{"compound": "Rb3AgI4", "space_group": "Cmmm", "method": "DFT-LDA", "calculated Eg [eV]": 2.25}
{"compound": "K2PbHgCl6", "space_group": "R3", "method": "DFT (PBEsol)", "hole eff. mass (directional harmonic avg.) [m_e]": 0.710, "modulus of rigidity (Hill average) [GPa]": 6.12, "E_VRH [GPa]": 17.05, "C11 [GPa]": 39.99, "C12 [GPa]": 27.63, "C13 [GPa]": 22.18}
{"compound": "VPdGa", "space_group": "P-62m", "method": "HSE06 hybrid DFT", "DOS within ~0.2 eV of EF [states/eV per atom]": 0.409, "spin polarization around the Fermi energy [%]": -8.76, "maximum local spin moment [μB]": 2.255}
{"compound": "Hf3ON", "space_group": "R3m", "system": "with the lattice vectors of Hf3CN", "method": "r2SCAN meta-GGA", "average nearest-neighbor distance [Å]": 2.286, "mean distance d_avg of the 6 nearest atoms from the O site [Å]": 2.334}
{"compound": "LaIrP", "space_group": "I41md", "method": "DFT (PBEsol)", "lowest optical phonon frequency at Γ (imaginary shown as negative) [cm-1]": 82.04}
{"compound": "Ti2HfVGe2", "space_group": "P-4m2", "method": "TPSS", "DOS within ~0.2 eV of EF [states/eV per atom]": 0.846}
{"compound": "silver hexafluorotitanate", "space_group": "P-31m", "method": "r²SCANh", "calculated Eg [eV]": 3.91}
{"compound": "ordered Al1.5Ga0.5SbBi", "space_group": "Fmm2", "system": "[010] axis strained by -3%, remaining dimensions unchanged", "method": "DFT (PBEsol)", "remark": "without LO-TO splitting", "maximum zone-center phonon frequency (no LO-TO splitting) [cm-1]": 326}
{"compound": "AgHg2GaSe2S2", "space_group": "Cm", "method": "r²SCAN+SOC", "calculated smallest valence-to-conduction band gap at the same k-point [eV]": 0.163}
{"compound": "Hf4GaAlN2", "space_group": "P-6m2", "method": "HSE06 hybrid DFT", "DOS within ~0.2 eV of EF [states/eV per atom]": 0.282}
{"compound": "Ta2MnFeRu4", "space_group": "I4/mmm", "method": "DFT (PBEsol)", "DOS within ~0.4 eV of EF [states/eV per atom]": 0.875, "spin polarization around the Fermi energy [%]": -8.52, "modulus of rigidity (Hill average) [GPa]": 104.0, "E_VRH [GPa]": 273.6, "highest Gamma-point phonon wavenumber of the calculated cell [cm-1]": 257.3, "maximum local spin moment [μB]": 3.266}
{"compound": "SrPtAl2Si", "space_group": "I4mm", "method": "HISS", "DOS within ~0.2 eV of EF [states/eV per atom]": 0.271}
{"compound": "CoNi2", "space_group": "Fmmm", "method": "rMS-RPBEl", "DOS within ~0.4 eV of EF [states/eV per atom]": 0.910, "spin polarization around the Fermi energy [%]": -65.45, "maximum local spin moment [μB]": 1.860}
{"compound": "CsKCd2SPo2", "space_group": "Cm", "system": "biaxial ε∥ = +2.4%, (001) plane", "method": "HSE06 hybrid DFT", "calculated smallest valence-to-conduction band gap at the same k-point [eV]": 1.653, "strain-induced change in total energy [meV per atom]": 3.888, "mean in-plane stress σ∥ (positive = tensile) [GPa]": 0.670}
{"compound": "ScCuSe2", "space_group": "R-3m", "method": "HISS", "atomic volume [Å3/atom]": 25.2}
{"compound": "ordered Mg0.5Zn0.5SnSe2", "space_group": "P-42m", "method": "HSE06 hybrid DFT", "calculated Eg [eV]": 0.53}
{"compound": "tin ditelluride", "space_group": "Fdd2", "method": "PET-OMat-S (machine-learned potential)", "atomic volume [Å3/atom]": 45.8}
{"compound": "Fe2Ga2S5", "space_group": "P-3m1", "system": "[11-20] axis strained by +2.4%, remaining dimensions unchanged", "method": "PBEsol+SOC", "remark": "not the ground state", "total magnetic moment per atom [Bohr magnetons per atom]": 0.83}
{"compound": "Y3SbS2", "space_group": "Immm", "method": "HSEsol", "atomic volume [Å3/atom]": 23.2}
{"compound": "YSc2InN4", "space_group": "I4/mmm", "method": "PET-OMAD-S (machine-learned potential)", "E_form [eV/atom]": -1.39}
{"compound": "KRb2Cu3AsP", "space_group": "R3m", "method": "HISS", "bulk modulus B0 [GPa]": 24}
{"compound": "Al2PSb", "space_group": "R3m", "system": "on the lattice of Ga2PSb", "method": "HSE06 hybrid DFT", "calculated Eg [eV]": 1.13}
{"compound": "TiSn3S6Te2", "space_group": "P3m1", "system": "uniaxially strained by -3% along [11-20]", "method": "r²SCAN+D3(BJ)", "DOS within ~0.4 eV of EF [states/eV per atom]": 0.261, "strain-induced change in total energy [meV per atom]": 7.216, "uniaxial stress (tension positive) [GPa]": -3.167}
{"compound": "Ta2V3", "space_group": "Fmmm", "system": "at 4 gigapascals", "method": "HSE06 hybrid DFT", "remark": "without LO-TO splitting", "maximum zone-center phonon frequency (no LO-TO splitting) [cm-1]": 275}
{"compound": "HgGeS", "space_group": "P3m1", "method": "DFT (PBEsol)", "remark": "doubtful", "lattice constant a [Å]": 3.670, "lattice parameter c [Å]": 5.663}
{"compound": "MgPt5As", "space_group": "P4/mmm", "method": "DFT-LDA", "DOS within ~0.2 eV of EF [states/eV per atom]": 0.434}
{"compound": "ordered Ga0.5Al1.5PBi", "space_group": "R3m", "method": "DFT (PBEsol)", "C44 [GPa]": 23.95, "VRH Poisson's ratio": 0.294, "polycrystalline longitudinal sound velocity [km/s]": 4.207, "S-wave velocity of the polycrystalline material [km/s]": 2.273, "ΘD (elastic) [K]": 255.9}
{"compound": "TiV2Ir", "space_group": "P42/mmc", "method": "PET-OMat-S (machine-learned potential)", "lowest optical phonon frequency at Γ (imaginary shown as negative) [cm-1]": 128.9}
{"compound": "Sr2CaSnTe4", "space_group": "P2/m", "method": "AM05", "hole eff. mass (directional harmonic avg.) [m_e]": 0.825}
{"compound": "ordered Bi2AsTe0.5Se1.5", "space_group": "Cm", "method": "HSE06 hybrid DFT", "remark": "doubtful: it includes the strain energy of another functional's geometry", "E_form [eV/atom]": -0.21}
{"compound": "RhSn2", "space_group": "Fm-3m", "system": "biaxial ε∥ = -1%, (001) plane", "method": "WC", "atomic volume [Å3/atom]": 21.0, "experiment": "unstrained RhSn2 (I4/mcm): volume = 19.25 Å³/atom (diffraction)"}
{"compound": "VMo", "space_group": "Fd-3m", "method": "HSE06 hybrid DFT", "remark": "without LO-TO splitting", "maximum zone-center phonon frequency (no LO-TO splitting) [cm-1]": 311}